- LaVO4 (lanthanum vanadium oxide) (space group I4_1/a), (001) surface plane, 11.9 Å thick film: GGA-PBEsol EA 3.9 eV
- tetragonal CsSrCl3 (100) surface, 11.6 Å thick film: BLYP ionization potential (IP) 6.1 eV
- Mg6ZnGa intermetallic (space group I4/mmm), Li_Ga, 1 out of 5: HSE near-Fermi-level density of states (DOS, window half-width ≈ 0.4 eV) 0.333 states/eV per atom
- pyrite-type RuS2: GGA-PBEsol lattice parameter a 5.580 Å, calculated density 6.317 g/cm^3, average nearest-neighbor distance 2.242 Å, shortest interatomic contact 2.195 Å; vs experiment: a = 5.59 Å (laurite, natural crystal, X-ray diffraction), density 6 g/cm³ (laurite, pyrite type)
- bowieite (Rh2S3), (010) surface plane, 8.9 Å thick film: r²SCAN surface formation energy 1.2 J m-2
- HfPt2S3Se3 (space group Cm): HSE03 computed lowest direct band-gap energy E_dir 1.491 eV
- Ta3TeI7 (space group P6_3mc), two-dimensional structure, layer number N = 1: r2SCAN+D3(BJ) cleavage energy Ecl 0.3 J m-2
- Pd3S2 (palladium sulfide) (space group R32): GGA-PBEsol V/N 17 Å3/atom
- Sr2MgIr4Sb3 (strontium magnesium iridium antimonide) (space group C222): r²SCAN near-Fermi-level density of states (DOS, window half-width ≈ 0.4 eV) 0.489 states/eV per atom
- NiAu2In (space group I4/mmm): SevenNet-l3i5 (machine-learned potential) polycrystalline shear modulus in the Voigt-Reuss-Hill approximation 16.50 GPa, Hill-averaged Young's modulus 47.56 GPa, second-order elastic constant C11 150.4 GPa, second-order elastic constant C12 126.4 GPa, second-order elastic constant C13 124.2 GPa, second-order elastic constant C33 162.6 GPa
- Co3Zn intermetallic (space group P-6m2), (11-20) surface plane, 5.0 Å thick film: HSE (remark: doubtful: the cells may be in different spin or electronic states, so their differences needn't come from the stated change) near-Fermi-level density of states (DOS, window half-width ≈ 0.2 eV) 0.204 states/eV per atom, electron spin polarization in an energy window around EF 13.43 %, highest spin magnetic moment among all atomic sites 2.159 μ_B
- Cd7HgS7Se (space group R3m): r²SCAN lattice parameter a 4.182 Å, c lattice constant 82.02 Å
- YScAu2Ga2 intermetallic, (11-20) slab, ca. 9 Å thick, outermost gold exchanged for copper: HISS+SOC WF 4.2 eV
- KNaWO2F4 (space group P4/nmm), N substituting for O (site 1 of 2), 25% N: WC total spin moment per cell 1 μ_B, highest spin magnetic moment among all atomic sites 0.443 μ_B
- LaFeIrSi2 (lanthanum iron iridium silicide) (space group I-4m2): PET-OMat-S (machine-learned potential) polycrystalline shear modulus in the Voigt-Reuss-Hill approximation 80.88 GPa, Hill-averaged Young's modulus 199.4 GPa, second-order elastic constant C11 242.6 GPa, second-order elastic constant C12 96.58 GPa, second-order elastic constant C13 76.48 GPa, second-order elastic constant C33 162.9 GPa
- Ba2Sr3Ga5Sn (space group P-6m2), As substituting for Sn, 1 in 4: r²SCAN (remark: doubtful) near-Fermi-level density of states (DOS, window half-width ≈ 0.4 eV) 0.265 states/eV per atom
- In2AlGa5B2P10 (space group Cm): PET-OMat-S (machine-learned potential) K0 78 GPa
- Hf6TiN7 (hafnium titanium nitride) (space group R-3), V_N (q = 0) (next to 5 Hf and 1 Ti), 28-atom cell, μi = μi(pure element): HSE (remark: doubtful: it includes the strain energy of another functional's geometry) defect formation enthalpy ΔHf 3.2 eV
- TiNb4Ge3 (titanium niobium germanide) (space group I4/mcm), (101) surface plane, 11.2 Å thick film: HSE12s (remark: doubtful: it includes the strain energy of another functional's geometry) surface formation energy 2.0 J m-2
- rhombohedral MoB2, Re_Mo, 1 out of 8: r²SCAN near-Fermi-level density of states (DOS, window half-width ≈ 0.4 eV) 0.262 states/eV per atom
- GaAl4AsSb4 (space group Imm2): GGA-PBEsol (remark: without LO-TO splitting) highest optical phonon frequency at Γ 339 cm^-1
- Ba2Nb5O9 (barium niobium oxide) (space group P4/mmm), Sc_Nb (5-fold site), 1 out of 10: r²SCAN near-Fermi-level density of states (DOS, window half-width ≈ 0.4 eV) 0.210 states/eV per atom
- Cs2MgCdBi2 intermetallic (space group P-4m2), V_Cs (q = 0), 24-atom cell, μi = μi(pure element): LDA (remark: doubtful: it includes the strain energy of another functional's geometry) defect formation enthalpy ΔHf 2.3 eV
- Hg2Zn2Se3Te (space group P-4m2), Al_Zn, 1 out of 8: LDA computed energy separation between the highest filled and lowest empty states 0.000 eV
- NbWB (space group Cmcm), (100) surface, 4.9 Å film: HSE computed bandgap energy 0.0 eV
- MgVO3 (magnesium vanadium oxide) (space group Cmcm), (010) surface plane, 10.1 Å thick film: HSE surface formation energy 0.8 J m-2
- WAlO4 (tungsten aluminum oxide) (space group P2_1/c), (001) surface plane, 10.0 Å thick film: GGA-PBEsol surface formation energy 1.4 J m-2
- SrMgPd2 intermetallic (space group R-3m), (10-10) surface plane, 7.8 Å thick film: r²SCAN surface formation energy 1.0 J m-2
- Ca2Pd2Bi (space group P4/mbm), (100) surface, 3.9 Å film: HSE (remark: doubtful: it includes the strain energy of another functional's geometry) surface formation energy 0.8 J m-2
- CdHg2S3 (cadmium mercury sulfide) (space group Cmc2_1), (100) surface plane, 18.6 Å thick film: r²SCAN surface formation energy 0.2 J m-2
- Hf3AuN (space group R-3m), C substituting for N, 1 in 7: r²SCAN lattice parameter a 6.211 Å, c lattice constant 7.613 Å, average distance from the impurity site to the 6 nearest atoms 2.199 Å, volumetric strain based on volume per atom 0.535 %
- ZnO2 (zinc oxide) (space group Pa-3): HSE computed largest gap near EF 4.471 eV, computed energy separation between the highest filled and lowest empty states 4.471 eV; vs experiment: ZnO2 (Pa-3): band gap 4.6 eV (nanostructure, optical absorption)